boron monoselenide (space group R-3m) was studied in HSE06+BSE, where its binding energy of the lowest Q = 0 exciton equals 0.277 eV, its lowest optically allowed excitonic transition energy equals 3.587 eV and its index of refraction n at a wavelength of 589 nm accounting for electron-hole attraction equals 2.948.
HfTa2Ge2Si4 (space group C222) was studied in HSE06 (remark: doubtful: it includes the strain energy of another functional's geometry), where its enthalpy of formation equals -0.5 eV atom⁻¹.
Within PBEsol, Ga4NP2Sb (space group R3m) (on the lattice of Ga4NP2As) (remark: without LO-TO splitting) is found to have a maximum zone-center phonon frequency (no LO-TO splitting) of 639 cm^-1.
zirconium monogermanide (space group Cmcm) (under biaxial strain of +3% in the (001) plane) was studied in PBEsol, where its mean atomic volume equals 19 A^3/atom.
MgZrIrIn (space group F-43m) (+3% uniaxial strain along [110]) was studied in MS2, where its theoretical band gap equals 0.7 eV.
strontium selenide (space group P63/mmc) was studied in PBE0, where its theoretical smallest valence-to-conduction band gap at the same k-point equals 4.129 eV. Experimentally, SrSe (Fm-3m) has a smallest direct gap of 4.47 eV (single crystal, optical spectra).
Within HSE06, PtPd2 (space group P-3m1) is found to have a DOS near E_F (about ±0.2 eV) of 1.268 states/eV per atom and a mean magnitude of the group velocity on the Fermi surface of 3.991 10⁵ m/s.
Within HSE06, CaPtIn5 (space group P4/mmm) (remark: doubtful: it includes the strain energy of another functional's geometry) is found to have an enthalpy of formation of -0.5 eV atom⁻¹.
Within r2SCAN, Hf2ZrCu (space group P4/mmm) is found to have a ρ_0λ within the basal plane of 15.35 10⁻¹⁶ Ω m² and a ρλ figure of merit for c-axis transport of 39.38 10⁻¹⁶ Ω m².
barium metaniobate (space group C2/m) (uniaxial [001] strain of -2.4%) was studied in HISS+SOC, where its theoretical band gap equals 5.8 eV. As measured, unstrained BaNb2O6 (C2221) has a band gap of 3.77 eV (powder, diffuse reflectance).
Mg2SSe (space group R-3m) (under biaxial strain of -1% in the (0001) plane) was studied in GW (G0W0@PBE), where its theoretical band gap equals 3.2 eV.
Within r2SCAN, Mg2ZnO3 (space group P4/nmm) is found to have an average lattice thermal conductivity at 300 K of 15.12 W m⁻¹ K⁻¹, a κ_ph(300 K) perpendicular to the c axis of 17.38 W m⁻¹ K⁻¹, a c-axis lattice thermal conductivity at 300 K of 10.62 W m⁻¹ K⁻¹ and an average lattice thermal conductivity of the isotopically pure crystal at 300 K of 15.56 W m⁻¹ K⁻¹.
Within PET-OMAD-S (machine-learned potential), MgZr3N (space group Pmmm) is found to have a modulus of rigidity (Hill average) of 43.81 GPa, a VRH Young's modulus of 113.8 GPa, a polycrystalline Poisson's ratio ν (Hill average) of 0.298, a polycrystalline longitudinal elastic wave velocity v_l of 5.213 km s⁻¹, a polycrystalline shear wave velocity of 2.794 km s⁻¹ and a Θ_D (elastic) of 351.5 K.
Within OFR2, Mg2TeSe (space group P-4m2) is found to have a mean atomic volume of 29 A^3/atom.
Within GW (G0W0@r2SCAN), ScGeTe3 (space group P-31m) (fixed ScSiTe3 cell) is found to have a theoretical smallest valence-to-conduction band gap at the same k-point of 1.701 eV.
MnPdNi4 (space group F-43m) was studied in HISS, where its theoretical band gap equals 0.0 eV.